Computed values

AuI3K in No. 14; DFT-PBE; volume per atom: 42.3 Å³/atom; vs measured: volume 39.01 Å³/atom (diffraction)
ordered Cs0.5Li0.5F in No. 15, element: Cs; r²SCAN, with a core hole; average Cs 3d5/2 binding energy (core-hole method): 721.92 eV; maximum Cs 3d5/2 BE difference between sites: 0.00 eV